Computed values

## A-site-ordered perovskite LaCu3Cr4O12
r2SCAN+U results
highest magnetic moment on any atom: 2.22 μ_B
saturation magnetization: 0.00 T
energy by which FM order is favored over the best competing order: -96 meV per magnetic atom
measured: ordered moment 1.6 μB (for Cr, 5 K, neutron powder diffraction)

## potassium iron sulfide KFe2S3 (space group No. 63)
r²SCAN results
highest magnetic moment on any atom: 3.07 μ_B
saturation magnetization: 0.00 T

## magnesium vanadium chloride Mg2VCl6 (space group No. 12)
r2SCAN+U+rVV10 results
highest magnetic moment on any atom: 2.49 μ_B
saturation magnetization: 0.00 T
energy by which FM order is favored over the best competing order: -14 meV per magnetic atom

## EuPtGa intermetallic (space group No. 62)
r²SCAN results
highest magnetic moment on any atom: 6.71 μ_B
saturation magnetization: 0.00 T
spin polarization ratio at the Fermi energy (absolute value): 0.00 %
energy by which FM order is favored over the best competing order: -5 meV per magnetic atom

## strontium bismuth iridium oxide Sr2BiIrO6 (space group No. 12)
r²SCAN results
highest magnetic moment on any atom: 0.79 μ_B
saturation magnetization: 0.00 T
spin polarization ratio at the Fermi energy (absolute value): 0.00 %
energy by which FM order is favored over the best competing order: -37 meV per magnetic atom

## iron boride Fe5B3 (space group No. 140)
r²SCAN results
highest magnetic moment on any atom: 2.42 μ_B
saturation magnetization: 1.88 T
spin polarization ratio at the Fermi energy (absolute value): 21 %
energy by which FM order is favored over the best competing order: 103 meV per magnetic atom

## MnPd4 intermetallic (space group No. 87)
r²SCAN results
highest magnetic moment on any atom: 4.21 μ_B
saturation magnetization: 0.00 T
spin polarization ratio at the Fermi energy (absolute value): 0.00 %
energy by which FM order is favored over the best competing order: -38 meV per magnetic atom

## zirconium iron silicide ZrFe5Si3 (space group No. 176)
r²SCAN results
remark: the magnetic order is undecided
highest magnetic moment on any atom: 2.70 μ_B
saturation magnetization: 0.25 T
spin polarization ratio at the Fermi energy (absolute value): 14 %
energy by which FM order is favored over the best competing order: -1 meV per magnetic atom

## MnFe7 intermetallic (space group No. 139)
r²SCAN results
highest magnetic moment on any atom: 3.46 μ_B
saturation magnetization: 2.67 T
spin polarization ratio at the Fermi energy (absolute value): 61 %
energy by which FM order is favored over the best competing order: 19 meV per magnetic atom

## copper niobium sulfide CuNb2S4 (space group No. 156)
r2SCAN+rVV10 results
highest magnetic moment on any atom: 0.08 μ_B
saturation magnetization: 0.01 T
spin polarization ratio at the Fermi energy (absolute value): 14 %

## MnFeIn2 (space group P4/mmm)
r²SCAN results
highest magnetic moment on any atom: 3.79 μ_B
saturation magnetization: 0.00 T
spin polarization ratio at the Fermi energy (absolute value): 0.00 %
energy by which FM order is favored over the best competing order: -62 meV per magnetic atom

## RhPt3 intermetallic (space group No. 139)
r²SCAN results
highest magnetic moment on any atom: 0.98 μ_B
saturation magnetization: 0.40 T
spin polarization ratio at the Fermi energy (absolute value): 7 %
energy by which FM order is favored over the best competing order: 48 meV per magnetic atom

## vacancy-ordered double perovskite cesium hexachlorotungstate(IV)
r²SCAN results
remark: the magnetic order is undecided
highest magnetic moment on any atom: 1.19 μ_B
saturation magnetization: 0.00 T
energy by which FM order is favored over the best competing order: 0.0 meV per magnetic atom

## iron oxide Fe4O5 (space group No. 63)
PBE0 results
remark: the magnetic order is undecided
highest magnetic moment on any atom: 3.87 μ_B
saturation magnetization: 0.59 T
energy by which FM order is favored over the best competing order: -62 meV per magnetic atom

## strontium bismuth osmium oxide Sr2BiOsO6 (space group No. 12)
r²SCAN results
highest magnetic moment on any atom: 1.37 μ_B
saturation magnetization: 0.00 T
energy by which FM order is favored over the best competing order: -38 meV per magnetic atom

## HfMn intermetallic (space group No. 221)
r²SCAN results
remark: the magnetic order is undecided
highest magnetic moment on any atom: 3.28 μ_B
saturation magnetization: 0.77 T
spin polarization ratio at the Fermi energy (absolute value): 59 %
energy by which FM order is favored over the best competing order: 4 meV per magnetic atom

## hexagonal gadolinium indate
HSE06 results
remark: the magnetic order is undecided
highest magnetic moment on any atom: 6.89 μ_B
saturation magnetization: 0.38 T
energy by which FM order is favored over the best competing order: -2 meV per magnetic atom

## barium gadolinium copper oxide Ba2GdCu3O6 (space group No. 123)
r2SCAN+U results
highest magnetic moment on any atom: 6.89 μ_B
saturation magnetization: 0.00 T
energy by which FM order is favored over the best competing order: -116 meV per magnetic atom

## nickel titanium fluoride NiTiF6 (space group No. 148)
r2SCAN+U+rVV10 results
highest magnetic moment on any atom: 1.76 μ_B
saturation magnetization: 0.00 T
energy by which FM order is favored over the best competing order: -2 meV per magnetic atom

## NaMn16O32 (space group Pm)
r2SCAN+U results
remark: the magnetic order is undecided
highest magnetic moment on any atom: 3.14 μ_B
saturation magnetization: 0.28 T
energy by which FM order is favored over the best competing order: -9 meV per magnetic atom

## Pb4BiFeTi4O15 (space group No. 35)
r2SCAN+U results
highest magnetic moment on any atom: 3.77 μ_B
saturation magnetization: 0.00 T
energy by which FM order is favored over the best competing order: -19 meV per magnetic atom

## Gd2HgO4 (space group C2/m)
HSE06 results
remark: the magnetic order is undecided
highest magnetic moment on any atom: 6.86 μ_B
saturation magnetization: 0.00 T
energy by which FM order is favored over the best competing order: -2 meV per magnetic atom

## lanthanum iron aluminum boride LaFe2Al2B (space group No. 123)
r²SCAN results
highest magnetic moment on any atom: 1.91 μ_B
saturation magnetization: 0.00 T
spin polarization ratio at the Fermi energy (absolute value): 0.00 %
energy by which FM order is favored over the best competing order: -41 meV per magnetic atom

## LuNi5 intermetallic (space group No. 191)
r²SCAN results
highest magnetic moment on any atom: 0.52 μ_B
saturation magnetization: 0.29 T
spin polarization ratio at the Fermi energy (absolute value): 52 %
energy by which FM order is favored over the best competing order: 26 meV per magnetic atom

## barium iron hydride BaFe2H6 (space group No. 191)
r²SCAN results
remark: the magnetic order is undecided
highest magnetic moment on any atom: 2.25 μ_B
saturation magnetization: 0.00 T
spin polarization ratio at the Fermi energy (absolute value): 0.00 %
energy by which FM order is favored over the best competing order: -1 meV per magnetic atom

## Ca2Mn3O8 (space group C2/m)
r²SCAN results
highest magnetic moment on any atom: 2.51 μ_B
saturation magnetization: 0.00 T
energy by which FM order is favored over the best competing order: -11 meV per magnetic atom
measured: ordered moment 2 μB (for Mn, 4 K, neutron powder diffraction)

## TiNiSi-type MnCoSi
r²SCAN results
highest magnetic moment on any atom: 3.37 μ_B
saturation magnetization: 1.28 T
spin polarization ratio at the Fermi energy (absolute value): 5 %
energy by which FM order is favored over the best competing order: 78 meV per magnetic atom
measured: ordered moment 2.2 μB (for Mn, roughly, in the non-collinear state)

## Gd (space group Fm-3m)
r²SCAN results
highest magnetic moment on any atom: 7.02 μ_B
saturation magnetization: 2.49 T
measured: Gd (P63/mmc): ordered moment 6.44 μB (single crystal, for Gd, local 4f moment by spin density integration, below saturation at unstated measurement temperature, excludes conduction electron polarization, polarized neutron diffraction), saturation magnetisation 2.589 T (0 K)

## Mn4OF6 (space group No. 137)
r2SCAN+U results
highest magnetic moment on any atom: 4.18 μ_B
saturation magnetization: 0.00 T
energy by which FM order is favored over the best competing order: -25 meV per magnetic atom

## Fe3Pd4Cu intermetallic (space group No. 123)
r²SCAN results
remark: the magnetic order is undecided
highest magnetic moment on any atom: 3.31 μ_B
saturation magnetization: 1.15 T
spin polarization ratio at the Fermi energy (absolute value): 57 %
energy by which FM order is favored over the best competing order: 4 meV per magnetic atom

## CaLaCoNbO6 (space group No. 7)
r²SCAN results
highest magnetic moment on any atom: 2.56 μ_B
saturation magnetization: 0.00 T
energy by which FM order is favored over the best competing order: -10 meV per magnetic atom

## gadolinium chromium boride GdCrB4 (space group No. 55)
r2SCAN+rVV10 results
remark: the magnetic order is undecided
highest magnetic moment on any atom: 6.95 μ_B
saturation magnetization: 0.00 T
spin polarization ratio at the Fermi energy (absolute value): 0.00 %
energy by which FM order is favored over the best competing order: -122 meV per magnetic atom